| Crystal | Symmetry | Case | Theory | Remark | Result | experiment |
|---|---|---|---|---|---|---|
| Al₂Si₂O₇ | P2₁/m, #11 | - | PBEsol | - | theoretical smallest direct gap 4.388 eV | - |
| In₂Al₅P₅Sb₂ | R3m, #160 | - | HSE06 | - | theoretical smallest direct gap 1.107 eV | - |
| Ba2HfSTe2Se | Immm | - | HSE06 | - | theoretical smallest direct gap 0.838 eV | - |
| CsInBiH | P3m1 | +2% biaxial strain in the (0001) plane, other dimensions held | HSE06 | doubtful | theoretical smallest direct gap 0.350 eV | - |
| AlGeTaO₆ | P4₂nm, #102 | - | HSE06 | - | theoretical smallest direct gap 3.706 eV | - |
| CH₇N₇O₄ | Pc, #7 | - | HSE06+D3 | - | theoretical smallest direct gap 3.938 eV | - |
| BaLiBi | P6₃/mmc, #194 | shear strain of +1.8% between the [0001] and [1-100] directions | HSE06 | - | theoretical smallest direct gap 1.145 eV; hole mass (harmonic mean over directions) 0.181 m_e; energy relative to the unstrained cell 0.214 meV/atom; shear stress 0.444 GPa | - |
| LaBr3 | P63/mmc | - | HSE06 | - | theoretical smallest direct gap 4.130 eV | LaBr3 (P63/m): band gap 5.9 eV |
| AlCl₃ | R-3, #148 | in the unit cell of CoCl₃ | HSEsol | - | theoretical smallest direct gap 6.699 eV | - |
| Ga₃Al₂P₄As | R3m, #160 | - | HSE06 | - | theoretical smallest direct gap 2.290 eV | - |
| HfS₃ | P2₁/m, #11 | - | SCAN0 | - | theoretical smallest direct gap 2.897 eV | HfS3 (monoclinic ZrSe3-type, P21/m): smallest direct gap 2.3 eV (nanostructure, UV-vis-NIR absorption) |
| RbClF₆ | R-3m, #166 | - | DD-RSH-CAM | - | theoretical smallest direct gap 7.411 eV | - |